DFT results

GeTi3O8 [Cmmm]; GFN1-xTB (tight binding); V/N 9.3 A^3/atom
K<sub>2</sub>TaBiO<sub>6</sub> [No. 123]; GGA-PBEsol; V/N 13.6 A^3/atom
TaNbCN [No. 166], ordered R-3m structure with 25% unlike-atom pairs; GGA-PBEsol; V/N 10.8 A^3/atom
K4ZnAs2 [R-3m]; PET-OMat-S (machine-learned potential); V/N 37.6 A^3/atom [measured: volume 36.67 Å³/atom (293 K, diffraction)]
Si<sub>3</sub>C<sub>2</sub>Ge [No. 8], (001) in-plane biaxial strain of -0.75%; PET-MAD-S 1.6 (machine-learned potential); V/N 13.1 A^3/atom
Ga<sub>3</sub>PAs<sub>2</sub> [No. 119]; PW91; V/N 23.0 A^3/atom
CuZn<sub>5</sub>O<sub>6</sub> [No. 157]; GGA-PBE; V/N 12.4 A^3/atom
GeBr4 [P21/c]; CHGNet 0.3.0+D3(BJ) (machine-learned potential); V/N 33.3 A^3/atom [measured: volume 34.68 Å³/atom (93 K, diffraction)]
VNbO<sub>4</sub> [No. 65], uniaxially strained by +1.2% along [100]; GGA-PBEsol; V/N 10.8 A^3/atom
ScInN<sub>2</sub> [No. 123]; RPBE; V/N 12.5 A^3/atom
TiTaMo<sub>4</sub> [No. 10]; PET-OMAD-S (machine-learned potential); V/N 15.6 A^3/atom
HfTi<sub>3</sub>O<sub>8</sub> [No. 21], (001) in-plane biaxial strain of -1%; PET-OMat-S (machine-learned potential); V/N 12.2 A^3/atom